beta-C3N4: theory against experiment

Bulk modulus. Measurements give 417 GPa (single crystal, single-crystal XRD on decompression). Calculations give 429 GPa with r²SCAN.